First-principles data

Crystal, Symmetry, System, Method, Remark, Result, observed
KInSe2, "P-4m2, no. 115", -, optB88-vdW, -, formation energy per atom -0.8 eV per atom, -
Mn8CN, "Fm-3m, no. 225", -, MACE-MPA-0 (machine-learned potential), -, mean atomic volume 11 Å³/atom, -
cubic TiC, -, (111) in-plane biaxial strain of +1%, PBE, -, mean atomic volume 10 Å³/atom, unstrained TiC (Fm-3m): volume 10.13 Å³/atom (diffraction)
L10 FeNi, P4/mmm, -, RPBE, -, net magnetization 1.6 μB per atom, "FeNi (alloy, Fm-3m): saturation moment per atom 1.64 μB (magnetic induction)"
MgAl2CSi, "P3m1, no. 156", 3 GPa, PBE, -, mean atomic volume 15 Å³/atom, -
HfZr2Ta3N6, "Pmm2, no. 25", (010) in-plane biaxial strain of +1%, PBE, -, mean atomic volume 12 Å³/atom, -
WGe2, "I4/mmm, no. 139", "+1.5% strain along [001], no Poisson relaxation", PBEsol, -, average distance from each atom to its closest neighbor 2.699 Å; distance from tungsten to the closest atom in its first coordination shell 2.699 Å; maximum distance from W to its first-shell neighbors 2.810 Å, -
LaGa6, "Pm-3m, no. 221", -, MACE-MPA-0 (machine-learned potential), without LO-TO splitting, highest optical phonon frequency at Γ 374 cm⁻¹, -
NbVSi2, "Cmmm, no. 65", -, PBE, -, theoretical density 5.731 g cm⁻³; average distance from each atom to its closest neighbor 2.507 Å; lattice constant a 3.421 Å; cell parameter along the b axis 4.493 Å; length of lattice vector c 7.542 Å; mean distance between the niobium site and the 12 closest atoms 2.817 Å, -
ordered Si0.5Sn0.5, "Pm-3m, no. 221", -, r2SCAN, doubtful: it includes the strain energy of another functional's geometry, formation energy per atom 0.7 eV per atom, -
PbTi2SnO6, "P4mm, no. 99", (110) in-plane biaxial strain of -1.5%, HSEsol, -, "calculated direct gap Eg,dir 2.859 eV", -
MgGeO2, "P4mm, no. 99", -, rev-vdW-DF2, -, lowest optical phonon frequency at Γ (imaginary shown as negative) 61.88 cm⁻¹, -
LiGaMo2O8, "P-1, no. 2", (010) in-plane biaxial strain of -2.4%, PBEsol, -, energy relative to the unstrained structure 4.127 meV per atom; average in-plane stress (σxx + σyy)/2 (tensile > 0) -2.151 GPa, -
Zr3Ni4Si6, "I4/mmm, no. 139", -, PBE, -, net magnetization 0.0 μB per atom, -
Cu2PtNiAl4, P4/mmm, -, MACE-MPA-0 (machine-learned potential), -, elastic constant C44 80.17 GPa, -
SbAlN2, "Pmc21, no. 26", -, PBEsol, -, lowest optical phonon frequency at Γ (imaginary shown as negative) 91.56 cm⁻¹, -
ordered Ga0.2Al0.8P0.2As0.8, "R3m, no. 160", -, PBE, -, lattice constant a 4.021 Å; length of lattice vector c 49.23 Å; theoretical density 3.672 g cm⁻³; average distance from each atom to its closest neighbor 2.451 Å; distance from arsenic to the closest atom in its first coordination shell 2.467 Å; maximum distance from As to its first-shell neighbors 2.484 Å, -
ordered PtPdGe0.5Si1.5, "Pm, no. 6", [100] axis strained uniaxially by -3.6%, PBEsol, -, density of states within about 0.2 eV of the Fermi energy 0.266 states/eV per atom; energy relative to the unstrained structure 12.15 meV per atom; uniaxial stress σ (positive in tension) -7.464 GPa, -
CaMn2Si4O12, "C2, no. 5", -, HSE03, -, calculated energy gap 2.6 eV, -
VSSe, -, "sheet, -0.5% biaxial strain in its plane", PBEsol, -, E_vac − EF 5.2 eV, -
VSe2, -, ultrathin sheet, PBE, doubtful, net magnetization 0.2 μB per atom, -
ordered Sn0.5Ge0.5S0.25Se0.25Te0.5, "Pm, no. 6", -, rev-vdW-DF2, -, formation energy per atom -0.3 eV per atom, -
hessite (Ag2Te), -, -, r2SCAN, -, VRH shear modulus G 15.69 GPa; Young's modulus E in the Hill approximation 43.20 GPa; Poisson's ratio (Voigt–Reuss–Hill average) 0.376; polycrystalline P-wave velocity 3.098 km s⁻¹; vt (polycrystal) 1.380 km s⁻¹; θD from the mean sound velocity 162.8 K, "Debye temperature 150 K (α, monoclinic, 80 K)"
tausonite (SrTiO3), -, "(001) plane strained biaxially by +4.5%, remaining dimensions unchanged", PBEsol, -, "lowest optical phonon frequency at Γ (imaginary shown as negative) -279.2 cm⁻¹; relative permittivity εr (electronic contribution, averaged over directions) 6.549", "unstrained SrTiO3 (perovskite, Pm-3m): electronic permittivity 5.2"